| Crystal | Symmetry | System | expt. | Theory | Remark | Result |
|---|---|---|---|---|---|---|
| AgAlS₂ | P4̄m2 | - | AgAlS2 (P3m1): volume = 18.14 Å³/atom (diffraction) | DFT (r2SCAN) | - | volume per atom 21.2 Å³ per atom |
| SrZrAs₂O₈ | C2/m | at 8 GPa | - | hybrid DFT (HSE06) | - | calculated band gap 5.60 eV |
| MoPdNi₂Ge₂ | P4mm | -1% uniaxial strain along [001] | - | DFT (r2SCAN) | without LO-TO splitting | ω_max(Γ) 284 cm⁻¹ |
| MgZr3 | I4/mmm | +1.5% biaxial strain in the (001) plane | - | DFT (PBEsol) | - | volume per atom 22.0 Å³ per atom |
| MoPtAl₂ | P4/mmm | - | - | DFT (r2SCAN) | doubtful: differences from other cells or methods may come from unequal k-meshes, smearings or other settings; without LO-TO splitting | ω_max(Γ) 362 cm⁻¹ |
| KAgAsCl₆ | C2 | - | - | PET-MAD-S 1.6 (machine-learned potential) | - | Voigt–Reuss–Hill shear modulus 3.83 GPa; modulus of elasticity (Hill average) 10.41 GPa; VRH Poisson's ratio 0.359; longitudinal sound velocity vl (polycrystalline) 2.514 km/s; polycrystalline shear wave velocity 1.179 km/s; elastic Debye temperature θD 128.5 K |
| Co₄RuWSi₄ | Cmmm | - | - | mBEEF | - | electronic DOS in a window of about ±0.4 eV centered on the Fermi energy 0.758 states/eV per atom |
| zinc-blende GaN | F4̄3m | +2.25% uniaxial strain along [111] | unstrained GaN (zincblende, F-43m): band gap = 3.24 eV (300 K, direct) | revPBE0 | - | calculated smallest direct gap 3.537 eV |
| HfMoInN | P-3m1 | - | - | DFT (PBEsol) | - | E_f -0.64 eV per atom |
| IrTeCl | P3m1 | - | - | DFT (LDA) | without LO-TO splitting | ω_max(Γ) 227 cm⁻¹ |
| GaB₃N₃P | R3m | - | - | PET-OMat-S (machine-learned potential) | - | single-crystal elastic constant C44 127.0 GPa; VRH Poisson's ratio 0.273; longitudinal sound velocity vl (polycrystalline) 9.377 km/s; polycrystalline shear wave velocity 5.241 km/s; elastic Debye temperature θD 842.4 K |
| SrYScTe₄ | P2/m | +0.8% biaxial strain in the (001) plane | - | DD-RSH-CAM | - | calculated smallest direct gap 1.563 eV |